Q: What does MACE-MPA-0 (machine-learned potential) give for SnGe3HfSiN8 in Pm (-0.75% uniaxial strain along [100])?
A: The atomic volume is 13.7 A^3/atom.

Task: estimate the PET-OMat-S (machine-learned potential) result for Ga6PAs5 in No. 156.
Answer: atomic volume 23.3 A^3/atom

Q: What does MACE-MPA-0+D3(BJ) (machine-learned potential) give for Mg2SnSiO6 in R3 (+3.6% uniaxial strain along [0001])?
A: The atomic volume is 10.4 A^3/atom.

Q: What does PBE give for GaIn2P2As in No. 156?
A: The atomic volume is 25.5 A^3/atom.

Q: What does WC give for HfSrSb2Se2 in No. 99?
A: The atomic volume is 25.1 A^3/atom.

Q: What does SevenNet-l3i5 (machine-learned potential) give for TiNb2Ta2N5 in No. 12?
A: The atomic volume is 10.7 A^3/atom.

Task: estimate the PET-OMAD-S (machine-learned potential) result for SiTi in I-4m2.
Answer: atomic volume 15.5 A^3/atom

Task: estimate the optB88-vdW result for titanium disulfide in No. 164.
Answer: atomic volume 19.2 A^3/atom
Experiment gives TiS2 (P-3m1) a volume of 19.14 Å³/atom (diffraction).

Q: What does PBE give for wurtzite aluminum antimonide in No. 186?
A: The atomic volume is 30.2 A^3/atom.
Measurements on AlSb (F-43m) find a volume of 28.86 Å³/atom (diffraction).

Q: What does SevenNet-0 (machine-learned potential) give for V3P2Se3 in No. 189?
A: The atomic volume is 17.6 A^3/atom.

Task: estimate the PBE result for PbCdS2 in No. 123 (under an applied pressure of 6 GPa).
Answer: atomic volume 22.1 A^3/atom

Q: What does PBE give for Zr2NbCo in I-42m?
A: The atomic volume is 18.4 A^3/atom.